DFT results

Mg2CuTeO6 (space group P1)
functional: PBEsol+SOC
maximum site-projected spin moment: 0.594 μB
maximum absolute site-resolved orbital moment m_orb: 0.063 μB

Ti3VC3 (space group Cmcm, orthorhombic), Ta_Ti center (site 2 of 2), 1/12 substitution
functional: rev-vdW-DF2
DOS within ~0.4 eV of E_F: 0.442 states/eV per atom

YSc6Se8 (space group I4/mmm, tetragonal), Cl_Se center (6-fold site), 1/16 substitution
functional: DFT-PBEsol
DOS within ~0.4 eV of E_F: 0.463 states/eV per atom

CaPd2NiGa4 (space group R-3m, rhombohedral), Cu_Pd center, 1/8 substitution
functional: DFT-r2SCAN
cell parameter a: 4.182 Å
cell length c: 26.77 Å
average distance from the impurity site to the 7 nearest atoms: 2.534 Å
relative change in volume per atom: -0.655 %

Pd6Ga8Al (space group R-3, rhombohedral), V_Ga⁰ center (6-fold site), 30 atoms per supercell
functional: DFT-HSE06
DOS within ~0.4 eV of E_F: 0.221 states/eV per atom

CaGeO3 perovskite (space group Pnma)
functional: MACE-MPA-0 (machine-learned potential)
volume: 10.8 Å³ per atom
measured: volume = 10.32 Å³/atom (diffraction)

Cd3SeTe2 (space group Cc, monoclinic), (010)-oriented surface, slab thickness = 20.2 Å
functional: SOGGA
electron affinity (EA): 4.36 eV

HfPt5Al (space group P4/mmm, tetragonal)
functional: DFT (LDA)
DOS within ~0.4 eV of E_F: 0.363 states/eV per atom